Simulation summary

According to r2SCAN+D3(BJ)-ATM, rhombohedral ordered CdS0.2Se0.2Te0.6 (R3m, rhombohedral) (constrained to the Hg5SSeTe3 lattice) has a computed smallest direct gap of 0.587 eV.
At the DFT (r2SCAN) level, Ba3SiO (Imma) (at 4.5 GPa) shows a volume of 28.2 Å³ per atom.
According to PET-OMat-S (machine-learned potential), orthorhombic V2Al (Cmcm, orthorhombic) has a volume of 14.0 Å³ per atom.
At the GAM level, monoclinic Ba3Ca2SnS6 (C2, monoclinic) shows a formation energy of -1.54 eV per atom.
At the PET-MAD-S 1.6 (machine-learned potential) level, PtSn3S8 (R-3m) shows a shear modulus (Hill average) of 29.26 GPa, a Young's modulus (Hill average) of 72.74 GPa, an elastic constant C11 of 85.19 GPa, an elastic constant C12 of 26.10 GPa, an elastic constant C13 of 23.99 GPa and an elastic constant C33 of 107.4 GPa.
When HfSe2 (1T, P-3m1) is measured, the smallest direct gap is 2.02 eV (reflectivity). At the rev-vdW-DF2 level, rhombohedral HfSe2 (R-3m, rhombohedral) shows a computed smallest direct gap of 1.358 eV.
According to sX-LDA, Au2HPS4 (P1) has a computed band gap of 2.52 eV.
At the MACE-MPA-0 (machine-learned potential) level, orthorhombic Ni2AuSn (Cmcm, orthorhombic) (remark: without LO-TO splitting) shows a highest zone-center phonon of 201 cm⁻¹.
According to SevenNet-0 (machine-learned potential), tetragonal CsNaCdS2 (I-4m2, tetragonal) has a volume of 29.1 Å³ per atom.
According to DFT-PBEsol, orthorhombic Ir2Pt (Immm, orthorhombic) has a bulk modulus of 354 GPa.
Measurements on BaO (Fm-3m) find a band gap of 4.0 eV (rocksalt). At the LC-ωPBE level, B1 BaO shows a computed band gap of 8.50 eV.
In the lab, BaSi2 (orthorhombic, Pnma) shows a highest zone-centre phonon of 486 cm⁻¹ (film, Raman microscopy). At the hybrid DFT (HSE06) level, hexagonal BaSi2 (P6/mmm, hexagonal) (-3% biaxial strain parallel to (11-20), zero out-of-plane strain) (remark: without LO-TO splitting) shows a highest zone-center phonon of 484 cm⁻¹.
According to QSGW, Mg2TiO4 (C2/m) has a computed smallest direct gap of 6.098 eV.
According to DFT-PBEsol, monoclinic Cu2ZrSeS2 (Cm, monoclinic) has a volume of 18.9 Å³ per atom.
As measured, PbTe (Fm-3m) has a band gap of 0.31 eV (cubic, 298 K). According to hybrid DFT (HSE06), altaite (PbTe) has a computed band gap of 1.18 eV.
According to MS1, cubic AgPtCu4 (F-43m, cubic) has a formation energy of 0.03 eV per atom.
At the TM level, B4P2AsSb (P-4m2) shows a volume of 13.4 Å³ per atom.
At the DFT-PBEsol level, tetragonal MoPdNi2Ge2 (P4mm, tetragonal) (-0.5% uniaxial deformation along [001]) shows a density of states within about 0.2 eV of the Fermi level of 0.840 states/eV per atom, an energy relative to the unstrained cell of 0.191 meV/atom and a uniaxial stress, positive in tension of -0.911 GPa.
According to mBEEF, A15 Mo3Al (Pm-3n) has a formation energy of -0.26 eV per atom.
At the hybrid DFT (HSE06) level, hexagonal CaCdSn (P6_3mc, hexagonal) shows a volume of 26.7 Å³ per atom.
According to hybrid DFT (HSE06), trigonal Ca3S2Se (P-3m1, trigonal) (under biaxial strain of -3.6% in the (10-10) plane) has a computed smallest direct gap of 3.683 eV.
At the hybrid DFT (HSE06) level, Mn2Ge (P63/mmc) (-1% biaxial strain in the (0001) plane) (remark: doubtful) shows an energy relative to the unstrained cell of 1.832 meV/atom and a mean in-plane stress, positive in tension of -1.600 GPa.
At the hybrid DFT (HSE06) level, monoclinic YIn4GaN6 (C2/m, monoclinic) shows a computed smallest direct gap of 1.126 eV.
At the PBEsol+SOC level, MnPt5 (Cmmm) shows a density of states within about 0.2 eV of the Fermi level of 1.048 states/eV per atom, a largest spin moment on one atom of 3.698 μB and a largest orbital moment on one atom, in size of 0.030 μB.
At the r2SCAN+D3(BJ)-ATM+SOC level, orthorhombic Zr2W2C3 (Imm2, orthorhombic) shows a volume of 12.8 Å³ per atom.
At the DFT (LDA) level, trigonal Ca2SnTe3 (P-3m1, trigonal) (remark: doubtful: it includes the strain energy of another functional's geometry) shows a formation energy of -1.18 eV per atom.
According to HISS+SOC, BeCuAgGeSe4 (I-4) has a computed smallest direct gap of 0.991 eV.
At the DFT-PBEsol level, orthorhombic Ga3AlPBi3 (Pmm2, orthorhombic) shows a computed band gap of 0.00 eV.
At the PBEsol0+SOC level, triclinic ordered Mg0.5Hg0.5SnAs1.5P0.5 (P1, triclinic) (under biaxial strain of +1.5% in the (001) plane) shows a computed band gap of 1.17 eV.
At the hybrid DFT (HSE06) level, rhombohedral CsBaBr3 (R-3c, rhombohedral) (constrained to the CsPbBr3 lattice) shows a mean distance to the nearest neighbour of 3.140 Å and a mean distance from the Ba site to its 6 nearest neighbours of 3.072 Å.
At the DFT (r2SCAN) level, monoclinic YP5 (P2_1/m, monoclinic) (+0.8% uniaxial deformation along [010]) (remark: without LO-TO splitting) shows a highest zone-center phonon of 503 cm⁻¹.
At the LC-ωPBE level, tetragonal ZrSiO4 (I4_1/amd, tetragonal) (+4.5% biaxial strain parallel to (110), zero out-of-plane strain) shows a computed smallest direct gap of 12.00 eV.